Calculated properties

## S2Sn (#227), (001) surface plane, 10.5 Å thin film
DFT-PBE results
electron affinity: 5.1 eV
observed: S2Sn (2H polytype, hexagonal layered, P-3m1): electron affinity = 4.16 eV (single crystal, (001) face, 300 K, IPES and XPS secondary electron cut-off)

## Sb4Se3Te3 (#2), neutral tellurium on the antimony site (Te_Sb) (next to 4 Se and 2 Te), 30-atom supercell
DFT-PBEsol results
mean outward shift of the defect site's first shell of neighbours: 0.060 Å
largest shift of a host atom: 0.424 Å

## Y2Pt2BiSb (R3m), Si substituting for Sb, 1 in 4
DFT-PBE results
substitution energy: 0.9 eV

## Br3Cl3Cr2, two-dimensional structure
DFT-PBE results
largest spin moment on one atom: 3.138 μB

## ScN (I4/mmm), neutral N vacancy, under +1.6% of biaxial strain in the (001) plane, 32-atom cell
DFT-PBEsol results
mean outward shift of the defect site's first shell of neighbours: 0.081 Å
largest shift of a host atom: 0.088 Å

## AgNO2 (#44), two-dimensional structure, thickness of 2 layers
PBE+D3(BJ) results
electron affinity: 5.3 eV

## B2 CoFe (#221)
DFT-PBE results
shear modulus (Hill average): 89.02 GPa
Young's modulus (Hill average): 231.0 GPa
largest spin moment on one atom: 2.769 μB
energy of mixing from Fe and Co in the Im-3m structure: -106.6 meV/atom
Poisson's ratio (Hill average): 0.298
longitudinal speed of sound in a polycrystal: 6.098 km/s
observed: ordered moment = 3.05 μB (ordered CsCl type, for Fe, approximate)

## GePdPt7Si7 (#6), neutral silicon vacancy defect (Vac_Si) (site 4 of 7), 32-atom cell, chemical potentials of the pure elements
DFT (r2SCAN) results
remark: doubtful: it includes the strain energy of another functional's geometry
formation energy: 0.7 eV

## GaIn3SSe3 (#156), neutral sulfur on the selenium site (S_Se) (site 3 of 3), 32-atom cell, chemical potentials of the pure elements
r2SCAN+D3(BJ) results
formation energy: -0.2 eV

## CGe3 (#186), neutral interstitial carbon (C_i), 32-atom supercell
DFT (r2SCAN) results
density of states within about 0.4 eV of the Fermi level: 0.207 states/eV per atom

## AlGaN2 (#8), neutral gallium vacancy defect (Vac_Ga) (site 1 of 3), 36-atom cell, chemical potentials of the pure elements
DFT-PBE results
remark: doubtful: it includes the strain energy of another functional's geometry
formation energy: 7.2 eV

## Hf2Zr2Se5Te3 (Pm)
PBE+D3(BJ) results
density of states within about 0.4 eV of the Fermi level: 0.228 states/eV per atom